Computed values

Measurements on Na3MoO4Cl (P4/nmm) find a = 7.494, c = 5.341 Å (296 K, diffraction). When Na3MoO4Cl (space group P4/nmm) is calculated with HSE06 hybrid DFT, the cell parameter a is 7.514 angstrom and the c is 5.354 angstrom.